Simulation summary

formula  space group  system  measured  method  remark  result
Ni(pz-NH2)[Pt(CN)4] under −1.5% strain  -  -  -  Ours   (rVV10)  -  binding energy of SO2 81.9 kJ/mol; binding energy of CO2 49.6 kJ/mol; pore limiting diameter 3.7 angstrom; porosity 47.3 %
NaHgF3  R3c  -  -  r2SCAN  -  enthalpy of formation -2.13 eV per atom
2H-CuGaO2  P63/mmc, No. 194  (10-10) facet  -  HSE06, with the vacuum from r²SCAN+rVV10  -  IP_HSE06 5.97 eV; E_vac − E_CBM (HSE06, most stable face) 3.48 eV
GaSe, doped with 10^17.3 cm⁻³ Cd and 10^20.7 cm⁻³ Te, grown at 900 °C with anion share 0.8  -  -  -  HSE06 defect and phase energies in mass-action equilibrium  -  log₁₀ solid solubility (cm⁻³) 17.74; dopant supersaturation -0.112 eV
threefold F in HfO2, 2 nm on 1 nm of SiO2 with a dipole of +0.4 V  -  -  -  PBEsol  -  equivalent oxide thickness t_eq 1.45 nm
Sr3Ir4Sn4  I-43m  (100) surface  -  r²SCAN+rVV10  -  γ_surf 1.48 J/m2
monoclinic LaNi3CuZn  P2/m, No. 10  -  -  r2SCAN  -  enthalpy of formation -0.29 eV per atom
HF with trifluoroacetic acid, 230 °C, 10000 Pa  -  -  -  B3LYP-D3(BJ)  the pressure is the additive's, beside 1,000 Pa of HF  additive-assisted transition-state energy on nitride -0.45 eV
trigonal Li3YSb2  P-3m1, No. 164  -  -  r²SCAN+rVV10  -  enthalpy of formation -0.97 eV per atom
Ge, doped with 10^20.41 cm⁻³ Ga, grown at 550 °C  -  -  -  Ours   (r²SCAN)  -  log10 hole carrier concentration (cm-3) 20.41; acceptor ionization energy 0.00847 eV
Ru: the Ru(0001) surface with 1 C and 1 O added, structure 86248f  -  -  -  r2SCAN  -  energy referenced to the starting point -1.27 eV
hexagonal NdCuO2  P63/mmc, No. 194  -  NdCuO2 (R-3m): optical gap 3.14 eV (powder)  r2SCAN  4f levels left out  calculated band-gap energy 2.71 eV